Simulation summary

tetragonal Th$_{3}$Si$_{2}$ (P4/mbm, tetragonal), +2% equibiaxial strain in (100) | r²SCAN (remark: without LO-TO splitting) | highest optical phonon frequency at Γ 311 cm⁻¹
orthorhombic MnFeCo$_{2}$Ni$_{4}$ (Pmm2, orthorhombic) | MACE-MPA-0 (machine-learned potential) | average volume per atom 11 A^3/atom
cubic NaWO$_{3}$ | r²SCAN | electronic density of states near the Fermi level (within about 0.2 eV) 0.197 states/eV per atom
orthorhombic lead(II) titanate (Amm2, orthorhombic) | GGA-PBEsol | formation energy -2.4 eV/atom [experiment: PbTiO3 (P4mm): formation enthalpy = -1191 kJ/mol (single crystal, 298 K, Knudsen effusion mass spectrometry with DSC heat capacities)]